DFT results

At the PBEsol level, NaSi (Fm-3m) shows a V/N of 24.2 Å3/atom. In experiments on NaSi (C2/c), the volume is 24.23 Å³/atom (293 K, diffraction). According to PBE, C15 ZrCo$_2$ has a V/N of 13.6 Å3/atom. Experimentally, it has a volume of 13.89 Å³/atom (diffraction).